Computed values

Crystal, Symmetry, Theory, Result, lab value
MgCd₇Te₁₆, #81, "AMSET without the carriers' screening of phonons (r2SCAN's bands fitted to HSE06's, with spin-orbit coupling)", "relative contribution of polar optical phonons to electron scattering in the pure crystal at 900 K 92 %; AMSET n-type PF_best/PF_worst at 900 K and the optimal doping for the best axis 1.9; (S²σ)_max along the best-performing axis (n-type, T = 900 K, AMSET) 21.5 μW/(cm K²); AMSET n-type conductivity at 900 K for n = 10¹⁹ cm⁻³ 22 S/cm; AMSET-calculated mobility at 900 K for an electron concentration of 10¹⁹ cm⁻³ 13 cm²/Vs", -
NaAl(CN₂)₂(010) surface, #60, r2SCAN, γ_surf 0.6 J/m2, -
PbBi₄Ta₂O₁₁Te, #26, HSE06, theoretical minimum vertical gap between the valence and conduction bands 2.00 eV, -
Th3P4-type Th₃Sb₄, -, HSE06, cell volume per atom 30 Å³/atom, volume = 29.51 Å³/atom (diffraction)